Computed values

Crystal	Space group	System	expt.	Theory	Calculated energy band gap [eV]
CdSnSeBr2	Pnma	-	-	HSE06	2.14
Ac2MgS4	Fddd	-	-	r2SCAN	2.62
K2Na2O5Te	C2	-	-	HSE06	3.66
B8ReW	P-6m2	-	-	r2SCAN	0.00
Co2GaLa2Si	P4mm	-	-	r2SCAN	0.00
NaClF4	C2/m	-	-	r2SCAN	3.82
AgBiS2	P-31m	-	AgBiS2 (alloy, Fm-3m): band gap = 0.98 eV (295 K, UV-Vis-NIR absorption)	HSE06	0.67
Pb3Zn3(TeO6)(PO4)2	P321	-	band gap = 4.9 eV (trigonal)	HSE06	4.72
K2O7S2	P1	-	-	PBE	5.08
CaH2O2	C2/c	-	-	HSE06	6.20
BaMg5Sb4	I-4	spin-unpolarized	-	r2SCAN+rVV10	1.35
MgSc2Se4 spinel	-	-	band gap = 2.3 eV (powder, optical absorption)	GW (G0W0@r2SCAN)	2.71